Calculations on KLuIrO4 (I4mm) with DFT-PBEsol yield a volume of 12.7 A^3/atom.
With DFT-PBE, we obtain for Pb4MgSSe4 (I4mm) (under biaxial strain of +2.4% in the (110) plane) a lattice parameter a of 4.355 angstrom, a lattice constant c of 30.91 angstrom, a mass per unit volume of 6.807 g/cc, an average nearest-neighbour interatomic distance of 2.849 angstrom, a distance from lead to the closest atom in its first coordination shell of 2.845 angstrom and a longest Pb–neighbour distance in the first coordination sphere of 3.682 angstrom.
Calculations on Nb2CO (P3m1) (on the lattice of Nb2CN) with DFT-r2SCAN yield a near-Fermi-level density of states (DOS, window half-width ≈ 0.2 eV) of 0.311 states/eV per atom and a mean Fermi speed of 2.771 10⁵ m/s.
With DFT-PBEsol, we obtain for yttrium indium oxide (R3c) a calculated band gap of 2.64 eV. In the lab, YInO3 (P63cm) shows a band gap of 3.8 eV (powder, diffuse reflectance edge).
Calculations on SnPbS2 (R-3m) with PBEsol0 (remark: doubtful: the step to a band edge, which was taken from another method's bands, may not hold here) yield a calculated band gap of 0.80 eV. When SnPbS2 (Pnma) is measured, the optical gap is 1.05 eV.
With DFT-PBEsol, we obtain for Ba3HfTi2O9 (P4/mmm) (at 6 GPa) a lattice parameter a of 4.014 angstrom, a lattice constant c of 11.95 angstrom, a mass per unit volume of 7.162 g/cc, an average nearest-neighbour interatomic distance of 2.141 angstrom, a distance from oxygen to the closest atom in its first coordination shell of 1.933 angstrom and a longest O–neighbour distance in the first coordination sphere of 2.089 angstrom.
Calculations on FeTiLa2O6 (P4/mmm) with PBE+U (remark: doubtful) yield a highest spin magnetic moment among all atomic sites of 3.992 μB.
With MACE-MPA-0 (machine-learned potential), we obtain for ScBSb2 (Cm) a volume of 21.8 A^3/atom.
Calculations on GaIn2SbAs2 (P3m1) (+1.6% [0001] uniaxial strain) with DFT-PBEsol yield a mean ε_trans of -0.399 %.
Calculations on TaVGe2Si2 (C2) with rSCAN (remark: doubtful: it includes the strain energy of another functional's geometry) yield an E_f of -0.23 eV/atom.
With DFT-PBEsol, we obtain for ZnGe3O7 (C2) a calculated band gap of 2.20 eV.
Calculations on In5Zn (R32) (+1% biaxial (0001) strain at constant perpendicular cell length) with DFT-PBEsol yield a near-Fermi-level density of states (DOS, window half-width ≈ 0.2 eV) of 0.457 states/eV per atom and a mean in-plane stress σ∥ (positive = tensile) of 0.976 GPa.
Calculations on rock-salt lanthanum nitride (under biaxial strain of +1% in the (001) plane) with DFT-r2SCAN yield a strain energy Es of 2.560 meV per atom and a mean in-plane stress σ∥ (positive = tensile) of 2.292 GPa.
With DFT-PBEsol, we obtain for ordered Sn0.5Ge0.5S (R-3m) a softest optical mode frequency at q = 0 (negative if unstable) of -62.81 1/cm.
With HSE06@PBE, we obtain for potassium fluoride (Fm-3m) a calculated band gap of 8.39 eV. In the lab, it shows a band gap of 11.0 eV.
Calculations on LaSc2S4I (P4/mmm) with DFT-PBEsol yield a stiffness matrix element C13 of 34.11 GPa, a stiffness matrix element C33 of 71.57 GPa, a stiffness matrix element C44 of 6.01 GPa, a VRH Poisson's ratio of 0.377, a longitudinal sound velocity vl (polycrystalline) of 4.668 km s⁻¹ and a S-wave velocity of the polycrystalline material of 2.075 km s⁻¹.
Calculations on Ni8CoMn3 (P4/mmm) with MEAM (force field) yield a G_Hill of 71.86 GPa, a Young's modulus (Voigt–Reuss–Hill average) of 189.9 GPa, a stiffness matrix element C11 of 240.3 GPa, a stiffness matrix element C12 of 143.2 GPa, a stiffness matrix element C13 of 145.3 GPa and a stiffness matrix element C33 of 244.8 GPa.
With DFT (LDA), we obtain for an atomically thin sheet of TaSnTiS6 (both in-plane lattice constants changed by +3.6%) a near-Fermi-level density of states (DOS, window half-width ≈ 0.2 eV) of 0.221 states/eV per atom.
Calculations on MgCuAl4O8 (F-43m) (-2% uniaxial strain along [001]) with DFT-PBEsol yield a near-Fermi-level density of states (DOS, window half-width ≈ 0.4 eV) of 0.235 states/eV per atom, a spin polarization near EF of -76.73 %, a highest spin magnetic moment among all atomic sites of 0.609 μB, a strain energy Es of 1.074 meV per atom and a longitudinal stress in uniaxial tension (+) or compression (−) of -1.849 GPa.
With DFT-PBE, we obtain for α-manganese telluride (P63/mmc) (under biaxial strain of -1% in the (0001) plane) (remark: doubtful) a near-Fermi-level density of states (DOS, window half-width ≈ 0.2 eV) of 0.172 states/eV per atom.
Calculations on AlNb3C2 (P63/mmc) with r²SCAN+SOC yield a near-Fermi-level density of states (DOS, window half-width ≈ 0.4 eV) of 0.266 states/eV per atom.
With PBE+U, we obtain for Mn2Os2O9 (Fdd2) a net spin moment of 0.00 Bohr magnetons per atom.
Calculations on ordered Zn0.5Hg0.5S (P-4m2) with DFT-PBEsol yield a Debye temperature from elastic constants of 230.6 K.
Calculations on stannite HgCu2SiTe4 (I-42m) with MACE-MPA-0 (machine-learned potential) yield an E_f of -0.14 eV/atom.
With DFT-r2SCAN, we obtain for a sheet of BaSb2Te4 an average in-plane Young's modulus of the sheet of 64.22 N/m.
With MACE-MPA-0+D3(BJ) (machine-learned potential), we obtain for InScO3 (R3c) a bulk modulus of 170 GPa.
Calculations on PbAgLi2 (F-43m) with DFT-PBEsol (remark: without LO-TO splitting) yield a highest Γ-point phonon frequency of 318 1/cm.
Calculations on Ba2SnPbO6 (Fm-3m) (-1.6% biaxial strain in the (110) plane) with DFT-PBEsol yield a volume of 14.5 A^3/atom.
With DFT-PBEsol, we obtain for Fe4HfSc (F-43m) (under biaxial strain of -3% in the (110) plane) a volume of 13.0 A^3/atom.
Calculations on rock-salt TaC (Fm-3m) with DFT (LDA) yield a volume of 10.7 A^3/atom. As measured, it has a volume of 11.04 Å³/atom (diffraction).
Calculations on Ni2CoMnB4 (Pm) with DFT-PBE yield a volume of 8.0 A^3/atom.
Calculations on In4AlSbAs4 (Cm) with DFT-r2SCAN yield an average electron effective mass of 0.03 mₑ.